First-principles data

1. ordered CdSn0.5Ge0.5O3 (space group No. 146), at the lattice parameters of Zn2SnGeO6: SevenNet-l3i5+D3(BJ) (machine-learned potential) C44 64.55 GPa
2. NbSiC2 (space group P-4m2): MACE-MPA-0 (machine-learned potential) C44 36.78 GPa, isotropic Poisson ratio (VRH) 0.377, v_L (polycrystal) 6.278 km/s, polycrystalline shear wave velocity 2.791 km/s, θ_D^el 407.6 K
3. ordered Al0.6Ga0.4P0.6Sb0.4 (space group No. 160): SevenNet-l3i5 (machine-learned potential) C44 29.55 GPa
4. ordered Cd0.5Mg0.5Pt2 (space group No. 174): SevenNet-0 (machine-learned potential) C44 24.85 GPa, isotropic Poisson ratio (VRH) 0.410, v_L (polycrystal) 3.573 km/s, polycrystalline shear wave velocity 1.395 km/s, θ_D^el 185.0 K
5. ZnGeN2 (space group No. 160): GGA-PBEsol C44 70.56 GPa, isotropic Poisson ratio (VRH) 0.290, v_L (polycrystal) 6.697 km/s, polycrystalline shear wave velocity 3.642 km/s, θ_D^el 535.5 K
6. L12 YAl3: GGA-PBEsol C44 67.42 GPa, isotropic Poisson ratio (VRH) 0.182, v_L (polycrystal) 6.707 km/s, polycrystalline shear wave velocity 4.181 km/s, θ_D^el 515.5 K
7. LiNbO3-type MnSnO3: PET-OMat-S (machine-learned potential) C44 72.24 GPa, isotropic Poisson ratio (VRH) 0.299, v_L (polycrystal) 6.402 km/s, polycrystalline shear wave velocity 3.425 km/s, θ_D^el 493.3 K
8. Y2ScInN4 (space group R3m): SevenNet-0+D3(BJ) (machine-learned potential) C44 77.42 GPa, isotropic Poisson ratio (VRH) 0.289, v_L (polycrystal) 6.586 km/s, polycrystalline shear wave velocity 3.585 km/s, θ_D^el 504.3 K
9. Ti-Cd-Tl-Sn compound Ti12Cd2TlSn (space group No. 187): MACE-MPA-0 (machine-learned potential) C44 32.99 GPa
10. half-Heusler TiNiSb: GGA-PBE C44 57.64 GPa, isotropic Poisson ratio (VRH) 0.301, v_L (polycrystal) 5.298 km/s, polycrystalline shear wave velocity 2.826 km/s, θ_D^el 361.6 K
11. CdHgSeTe (space group P3m1): MACE-MPA-0+D3(BJ) (machine-learned potential) C44 9.97 GPa, isotropic Poisson ratio (VRH) 0.368, v_L (polycrystal) 2.906 km/s, polycrystalline shear wave velocity 1.329 km/s, θ_D^el 140.0 K
12. wurtzite HgS: GGA-PBEsol (remark: doubtful) C44 13.06 GPa, isotropic Poisson ratio (VRH) 0.381, v_L (polycrystal) 3.261 km/s, polycrystalline shear wave velocity 1.431 km/s, θ_D^el 163.4 K [measured: HgS (cinnabar, P3121): longitudinal speed of sound = 2.4 km/s, transverse speed of sound = 1.27 km/s; HgS (phase not stated): Debye temperature = 152 K (calorimetric, extrapolated to 0 K)]
13. LaNdH6 (space group R-3m): PET-OMat-S (machine-learned potential) C44 28.67 GPa
14. wurtzite InSb (space group P63mc), started as Cmc21: GGA-PBE C44 15.33 GPa, energy relative to wurtzite 0.00 meV atom⁻¹, isotropic Poisson ratio (VRH) 0.282, Vickers hardness H_V from an empirical formula 2.823 GPa, v_L (polycrystal) 3.384 km/s, polycrystalline shear wave velocity 1.864 km/s [measured: InSb (F-43m): Poisson's ratio = 0.298 (isotropic average of measured elastic constants), Knoop hardness = 220 kgf/mm² (25 g load, orientation-dependent), longitudinal speed of sound = 3.7 km/s, transverse speed of sound = 1.91 km/s (293 K)]
15. Cd3Mn2Te5 (space group R-3m): MACE-MPA-0 (machine-learned potential) (remark: not the ground state) C44 8.70 GPa
16. PtCo3GeS2 (space group No. 166): MACE-MPA-0 (machine-learned potential) C44 59.00 GPa
17. Fe-Co-Ni compound Fe2CoNi (space group No. 123): MEAM (force field) C44 127.7 GPa
18. Cu3Zn2 (space group R-3m): PET-MAD-S 1.6 (machine-learned potential) C44 10.09 GPa, isotropic Poisson ratio (VRH) 0.404, v_L (polycrystal) 4.043 km/s, polycrystalline shear wave velocity 1.621 km/s, θ_D^el 235.9 K
19. Si4Ge5C (space group No. 160): GFN1-xTB (tight binding) C44 30.72 GPa
20. ordered Sc0.5Al0.5N (space group No. 123), at the lattice parameters of ScGaN2: PET-OMAD-S (machine-learned potential) C44 180.2 GPa
21. ordered ZnSe0.4Te0.6 (space group No. 160): PET-OMat-S (machine-learned potential) C44 19.36 GPa
22. Li2TiWO6 (space group R3): PET-OMat-S (machine-learned potential) C44 15.30 GPa, isotropic Poisson ratio (VRH) 0.320, v_L (polycrystal) 5.042 km/s, polycrystalline shear wave velocity 2.592 km/s, θ_D^el 389.0 K
23. Pd-Al-Sn compound Pd4Al3Sn (space group No. 146): PET-MAD-S 1.6 (machine-learned potential) C44 51.90 GPa, isotropic Poisson ratio (VRH) 0.325, v_L (polycrystal) 5.016 km/s, polycrystalline shear wave velocity 2.552 km/s, θ_D^el 342.1 K
24. Y2CoMnO6 (yttrium cobalt manganese oxide) (space group No. 187): MACE-MPA-0 (machine-learned potential) C44 88.95 GPa
25. TaAs (tantalum arsenide) (space group No. 109): GGA-PBEsol C44 88.75 GPa
26. ordered Mg0.5Zn0.5Cl2 (space group No. 115): PET-MAD-S 1.6+D3(BJ) (machine-learned potential) C44 10.38 GPa, isotropic Poisson ratio (VRH) 0.303
27. TaC (tantalum carbide) (space group No. 225), at the lattice parameters of VC: GGA-PBEsol C44 241.9 GPa, isotropic Poisson ratio (VRH) 0.290, v_L (polycrystal) 8.475 km/s, polycrystalline shear wave velocity 4.607 km/s, θ_D^el 741.9 K [measured: unstrained TaC (NaCl type, Fm-3m): Debye temperature = 616 K (calorimetric); unstrained TaC (face centered cubic, Fm-3m): Poisson's ratio = 0.24]
28. ordered W0.5Mo0.5SeTe (space group No. 187): optB88-vdW C44 12.15 GPa
29. Hf2GeO6 (space group No. 164): MACE-MPA-0 (machine-learned potential) C44 180.8 GPa, isotropic Poisson ratio (VRH) 0.320, v_L (polycrystal) 6.191 km/s, polycrystalline shear wave velocity 3.185 km/s, θ_D^el 487.0 K
30. Mn2PI (space group No. 166): SevenNet-0 (machine-learned potential) (remark: not the ground state; doubtful: it relaxed to a cell whose proportions differ from the given one's by over 8%) C44 16.93 GPa, isotropic Poisson ratio (VRH) 0.251, v_L (polycrystal) 3.903 km/s, polycrystalline shear wave velocity 2.250 km/s, θ_D^el 268.8 K
31. MgZr2N3Cl (space group No. 123): AM05 C44 24.78 GPa, isotropic Poisson ratio (VRH) 0.306
32. Bi4Se3 (space group R-3m): PET-OMAD-S (machine-learned potential) C44 27.13 GPa, isotropic Poisson ratio (VRH) 0.318, v_L (polycrystal) 2.701 km/s, polycrystalline shear wave velocity 1.395 km/s, θ_D^el 150.4 K